At the r2SCAN level, AgSbTeO6 (space group No. 163) shows a volume of 14 Å^3/atom.
According to r2SCAN, Sc2SiO5 (space group No. 141) has a volume of 12 Å^3/atom.
According to r2SCAN, α-CsHF2 (space group No. 140) has a volume of 18 Å^3/atom.
In the lab, KAu(NO3)4 (P21/c) shows a volume of 14.33 Å³/atom (diffraction). According to r2SCAN, KAu(NO3)4 (space group No. 14) has a volume of 14 Å^3/atom.